C4H10CuN2O4 (C2/m): calculated and measured properties

### Volume
| source | value | notes |
|---|---|---|
| measured | 8.67 Å³/atom | 293 K, diffraction |
| r2SCAN+rVV10 | 8.17 Å³/atom | calculated |